Calculated properties

SnNbMoSe6 (space group P3m1) (at 8 GPa) was studied in rev-vdW-DF2, where its a equals 3.466 Å, its c-axis length equals 17.18 Å, its crystal density equals 7.257 g/cm3, its mean NN distance equals 2.592 Å, its shortest bond length from Sn to its first coordination sphere equals 2.630 Å and its longest Sn bond length in the first coordination shell equals 2.637 Å.

Ga$_7$Te$_{10}$ (space group R32, no. 155) (at a pressure of 8 GPa) was studied in PET-MAD-S 1.6 (machine-learned potential), where its volume equals 26.5 Å³ per atom. Experimentally, Ga7Te10 (R32) at ambient pressure has a volume of 31.10 Å³/atom (diffraction).

GePb$_6$C (space group Pm, no. 6) was studied in DFT (LDA), where its volume equals 26.2 Å³ per atom.

FeSb$_2$ (space group I4/mcm, no. 140) (+0.5% [001] uniaxial strain) was studied in DFT (PBEsol), where its density of electronic states g(E) within roughly 0.2 eV on either side of the Fermi level equals 0.838 states/eV per atom, its largest local magnetic moment (spin contribution) equals 1.479 μB, its strain-induced change in total energy equals 0.244 meV per atom and its longitudinal stress in uniaxial tension (+) or compression (−) equals 0.785 GPa.

Zr$_3$HfSe$_8$ (space group Pmm2, no. 25) was studied in GFN1-xTB (tight binding) (remark: doubtful: it relaxed to a cell whose proportions differ from the given one's by over 8%), where its calculated bandgap equals 0.73 eV.

Within PET-MAD-S 1.6 (machine-learned potential), AlB2-type YB$_2$ (-3% [11$\bar{2}$0] uniaxial strain) is found to have a strain-induced change in total energy of 11.16 meV per atom and a longitudinal stress in uniaxial tension (+) or compression (−) of -9.938 GPa.

Within SevenNet-0 (machine-learned potential), TeMoO$_6$ (space group P4/mbm, no. 127) is found to have a volume of 13.5 Å³ per atom.

Within SevenNet-0 (machine-learned potential), Sc$_3$InGaN$_5$ (space group I4mm, no. 107) (ε = +1% along [001], all other strain components zero) is found to have a strain-induced change in total energy of 1.196 meV per atom and a longitudinal stress in uniaxial tension (+) or compression (−) of 3.299 GPa.

A two-dimensional crystal of ZrPtSe$_4$ was studied in PW91, where its ionization energy equals 5.56 eV.

Within DFT (PBE), Hf$_2$CB (space group R$\bar{3}$m, no. 166) is found to have a density of electronic states g(E) within roughly 0.2 eV on either side of the Fermi level of 0.391 states/eV per atom and a ⟨v$_F$⟩ of 5.866 10⁵ m/s.

KLaRu$_2$O$_6$ (space group Amm2, no. 38) (+4.5% biaxial (001) strain at constant perpendicular cell length) was studied in MACE-MPA-0+D3(BJ) (machine-learned potential), where its minimum optical phonon frequency ω$_{min}$ at the Γ point (imaginary modes negative) equals 76.16 1/cm.

Within DFT (LDA), Bi$_2$SbS$_3$ (space group P3m1, no. 156) (remark: without LO-TO splitting) is found to have a highest Γ-point phonon frequency of 255 1/cm.

FeSe2 (space group P-3m1) was studied in PBE+D3(BJ) (remark: not the ground state), where its ΔH$_f$ equals -0.27 eV atom⁻¹. Experiment gives FeSe2 (Pnnm) a formation enthalpy of -108.7 kJ/mol (powder, 298.15 K, assessed thermochemical data).

Mg$_3$ZnO$_4$ (space group C2/m, no. 12) ((001) in-plane biaxial strain of -3.6%) was studied in vdW-DF-C09, where its volume equals 9.1 Å³ per atom.

Within DFT (LDA), Cd$_2$BiAsS$_6$ (space group P$\bar{3}$1m, no. 162) (ordered P$\bar{3}$1m structure with 33% unlike-atom pairs) (remark: doubtful) is found to have a density of electronic states g(E) within roughly 0.4 eV on either side of the Fermi level of 0.391 states/eV per atom.

In$_4$TeSe$_2$S (space group R3m, no. 160) was studied in DFT (r2SCAN), where its reciprocal of the direction-averaged inverse hole effective mass equals 0.174 m0.

Co2Cu2Al (space group Imm2) (-1% uniaxial strain along [100]) was studied in DFT (PBEsol), where its calculated bandgap equals 0.00 eV.

Na3AuBr4 (space group I4/mmm) was studied in DFT (PBEsol), where its calculated E$_g$ (direct) equals 1.820 eV.

alpha-BiFeO$_3$ (+1% [0001] uniaxial strain) was studied in DFT (r2SCAN) (remark: not the ground state), where its volume equals 12.7 Å³ per atom. Measurements on unstrained BiFeO3 (R3c) find a volume of 12.40 Å³/atom (10 K, diffraction).

Within PET-OMat-S (machine-learned potential), CdHg$_3$Te$_4$ (space group P$\bar{4}$m2, no. 115) ([100], [001] shear strain component = +4.5%) is found to have a minimum optical phonon frequency ω$_{min}$ at the Γ point (imaginary modes negative) of 21.39 1/cm.

Tl2ClBr (space group P4mm) was studied in DFT (LDA), where its ΔH$_f$ equals -1.23 eV atom⁻¹.

Ba$_2$AgSi$_3$ (space group Fddd, no. 70) (-2.4% [001] uniaxial strain) was studied in DFT (PBE), where its volume equals 26.4 Å³ per atom. Experiment gives unstrained Ba2AgSi3 (Fddd) a volume of 26.30 Å³/atom (diffraction).

Within DFT (PBE), BaSnO$_2$Te (space group P4/mmm, no. 123) (remark: without LO-TO splitting) is found to have a highest Γ-point phonon frequency of 212 1/cm.

Within DFT (LDA), Cd$_2$PbP$_2$ (space group P$\bar{4}$m2, no. 115) is found to have a density of electronic states g(E) within roughly 0.2 eV on either side of the Fermi level of 0.466 states/eV per atom.